Simulation summary

With PBE0, we obtain for monoclinic GdK3F6 (space group P21/c) a calculated electronic band gap of 8.99 eV.
Calculations on orthorhombic CdHgSBr (space group Cmmm) with RPBE yield a lattice parameter a of 12.058 Å, a unit-cell edge length b of 30.866 Å and a c of 4.318 Å.
In experiments on LaSe (Fm-3m), the volume is 27.65 Å³/atom (diffraction). With HSE06 hybrid DFT, we obtain for NaCl-type LaSe a mean atomic volume of 27.9 Å^3/atom.
In experiments on MnB (Pnma), the net moment is 0.92 μB/atom (at 10 K, by vibrating-sample magnetometry, on a single crystal). With HSE06+D3, we obtain for FeB-type MnB (space group Pnma) a magnetic moment per atom of 1.50 μB per atom.